First-principles data

Compound	Space group	Case	Functional	Result	expt.
vanadium tetrafluoride	C2/c, No. 15	-	r2SCAN+U+rVV10	bulk modulus 20 GPa	-
4H-GaSb	P63mc	(10-16) surface	r²SCAN	surface energy 0.60 J/m2	-
chalcopyrite magnesium silicon phosphide	-	start: r²SCAN	GW (G₀W₀@r2SCAN)	calculated band gap 2.34 eV	band gap 2.34 eV (chalcopyrite, UV-vis-NIR transmittance)
InMo3Re3Te6Se2	R3, No. 146	point defect H_i	the study of a defect (r2SCAN+rVV10, against HSE06's band edges)	defect's formation energy in mid-gap, under the growth that favours it 1.63 eV	-
Al2VO4(PO4)	C2	-	r²SCAN	bulk modulus 7 GPa	-
AuGaO2	P63/mmc, No. 194	-	r²SCAN	energy of formation -1.33 eV/atom	-
Bi2BeS4	P21/c	-	r²SCAN	bulk modulus 29 GPa	-
CsNa2AlO3	C2/m	-	r²SCAN	calculated least direct gap 3.56 eV	-